First-principles data

We ran r2SCAN meta-GGA on SnSc2Sb (Cmcm) and found that its computed band gap is 0.00 eV.
We ran HSE06 hybrid DFT on ordered Zr0.5Ti0.5S3 (Pm) and found that its computed band gap is 1.47 eV.
We ran r²SCANh on WSn7O16 (C2) and found that its computed band gap is 0.15 eV.
We ran HSE06 hybrid DFT on NbCd8Hg3Se12 (P1) and found that its computed band gap is 0.00 eV.
We ran HSE06 hybrid DFT on TlBC4N4 (thallium tetracyanoborate) (I4_1/a) and found that its computed band gap is 6.20 eV.
When Mo8Ca8Sr8Ba8O47S (Imm2) is calculated with HSE06 hybrid DFT, the computed band gap is 2.91 eV.
We ran DD-r²SCANH with spin-orbit coupling on Ca5As3O12Cl (P6_3) and found that its computed band gap is 7.20 eV.
We ran HSE06 hybrid DFT on AgSbTe (C2/m) and found that its computed band gap is 0.00 eV.
We ran r²SCAN+rVV10 on La2C3N6 (C2/m) (spin-unpolarized) and found that its computed band gap is 3.00 eV.
When Gd3RuO7 (Cmcm) is calculated with HSE06 hybrid DFT, the computed band gap is 2.16 eV.
When CdHg2Se3 (Imm2) is calculated with r²SCAN+rVV10, the computed band gap is 0.00 eV.
We ran HSE06 hybrid DFT on BiGaTeO6 (P312) and found that its computed band gap is 3.58 eV. When it is measured, the band gap is 3.49 eV (298 K, UV-vis diffuse reflectance).
We ran HSE06 hybrid DFT on tetragonal perovskite strontium hafnate and found that its computed band gap is 5.72 eV. As measured, SrHfO3 (cubic perovskite, Pm-3m) has a band gap of 6.1 eV.
When Cu4SiP8 (I41/a) is calculated with r2SCAN meta-GGA, the computed band gap is 1.42 eV.
We ran r2SCAN meta-GGA on RuZr5Sb2 (I4/mcm) and found that its computed band gap is 0.00 eV.
We ran HSE06 hybrid DFT on Cd3Te2Se (Cmc21) and found that its computed band gap is 1.57 eV.